Simulation summary

formula & symmetry & case & theory & atomic volume [Å^3/atom] & experimental value \\
\hline
Hf$_{3}$Pd$_{2}$Al$_{3}$ & P$\bar{6}$2m & uniaxial [1$\bar{1}$00] strain of -2% & HSE12s & 18 & - \\
yuanjiangite (AuSn) & - & uniaxial [0001] strain of +0.75% & PET-OMAD-S (machine-learned potential) & 23 & unstrained AuSn (P63/mmc): volume 22.35 Å³/atom (diffraction) \\